CaAgSb (Pnma): theory against experiment

Lattice thermal conductivity at 300 K
- lab: 0.59 W/(m K) (thermal conductivity, polycrystal, 98% dense, 300 K, less the electrons' part, laser flash with Dulong-Petit heat capacity)
- calculated, Boltzmann equation in PET-MAD, on a structure that the potential relaxed and DFT didn't, by the Boltzmann equation in a learned potential: 0.77 W/(m K)
- calculated, r2SCAN meta-GGA: 0.6 W/(m K)

Volume
- lab: 24.75 Å³/atom (diffraction)
- calculated, DFT-LDA: 23.1 Å³/atom
- calculated, r2SCAN+D3(BJ)-ATM: 24.53 Å³/atom
- calculated, optB88-vdW: 25.04 Å³/atom
- calculated, r2SCAN meta-GGA: 24.97 Å³/atom
- calculated, HSE06 hybrid DFT: 25.16 Å³/atom
- calculated, DFT (PBEsol): 23.95 Å³/atom
- calculated, r2SCAN+D4+SOC: 24.62 Å³/atom
- calculated, PBEsol0: 24.17 Å³/atom
- calculated, PET-OMAD-S (machine-learned potential): 23.97 Å³/atom
- calculated, r2SCAN+rVV10: 24.55 Å³/atom
- calculated, SevenNet-l3i5 (machine-learned potential): 25.5 Å³/atom
- calculated, DFT (PBE): 25.34 Å³/atom
- calculated, PET-MAD-S 1.6 (machine-learned potential): 25.01 Å³/atom